DFT results

We ran r2SCAN on fct FePt and found that its volume is 13.9 Å³/atom. Measurements on FePt (P4/mmm) find a volume of 13.80 Å³/atom (diffraction).
We ran r2SCAN on monoclinic TaNb5C2N4 in C2/m, no. 12 ((010) plane strained biaxially by +0.8%) and found that its volume is 11.0 Å³/atom.